{"formula": "TiZrCrN3", "sg": "I4mm", "xc": "PBE", "remark": "doubtful: differences from other cells or methods may come from unequal k-meshes, smearings or other settings", "largest spin moment on one atom [μB]": 2.096}
{"formula": "SnGe", "sg": "No. 194", "xc": "GFN1-xTB (tight binding)", "remark": "doubtful: it relaxed to a cell whose proportions differ from the given one's by over 8%", "elastic Debye temperature [K]": 244.1}
{"formula": "Sr3PbTi2O9", "sg": "No. 123", "xc": "PBE", "mean electron mass [m_e]": 0.31}
{"formula": "VTaSe4", "sg": "P-6m2", "case": "-1.6% biaxial strain in the (0001) plane", "xc": "PBEsol", "net moment [μB/atom]": 0.1}
{"formula": "KScSiO4", "sg": "P63", "xc": "SevenNet-l3i5 (machine-learned potential)", "elastic constant C11 [GPa]": 57.15, "elastic constant C12 [GPa]": 19.87, "elastic constant C13 [GPa]": 10.79, "elastic constant C33 [GPa]": 65.16, "elastic constant C44 [GPa]": -93.08}
{"formula": "Hf2S3Se", "sg": "No. 156", "xc": "optB88-vdW", "volume [Å³/atom]": 23}
{"formula": "germanium monoxide", "case": "isolated sheet", "xc": "PBE", "hole mass (harmonic mean over directions) [m_e]": 1.849}
{"formula": "Ga2AlP2As", "sg": "No. 156", "case": "ε_[1-100] = -2%, uniaxial", "xc": "PBEsol", "volume [Å³/atom]": 21}
{"formula": "GeBi2Sb2S7", "sg": "No. 156", "xc": "rVV10", "hole mass (harmonic mean over directions) [m_e]": 0.405}
{"formula": "YScInN3", "sg": "No. 107", "case": "under biaxial strain of -1% in the (100) plane", "xc": "PBEsol", "energy relative to the unstrained cell [meV/atom]": 3.059, "mean in-plane stress, positive in tension [GPa]": -3.872}
{"formula": "KInClBr", "sg": "No. 99", "xc": "PBEsol", "volume [Å³/atom]": 28}
{"formula": "KRbAu2O4", "sg": "No. 38", "xc": "PBEsol", "volume [Å³/atom]": 20}
{"formula": "NbWTe4", "sg": "No. 187", "case": "under biaxial strain of -2% in the (0001) plane", "xc": "r2SCAN", "calculated band gap [eV]": 0.0}
{"formula": "InCl", "case": "sheet", "xc": "SevenNet-0 (machine-learned potential)", "mean in-plane Young's modulus of the sheet [N/m]": 9.37}
{"formula": "Sc2AlP3", "sg": "No. 187", "case": "at 10 GPa", "xc": "r2SCAN", "density of states within about 0.2 eV of the Fermi level [states/eV per atom]": 0.161}
{"formula": "orthorhombic TiNiSi", "measured": "a = 6.139 Å (powder, Guinier X-ray diffraction, on the paper's own axes)", "xc": "PBEsol", "density [g/cm³]": 5.822, "mean distance to the nearest neighbour [Å]": 2.375, "lattice constant a [Å]": 6.093, "lattice constant b [Å]": 3.626, "lattice constant c [Å]": 6.952, "mean distance from the Ni site to its 4 nearest neighbours [Å]": 2.307}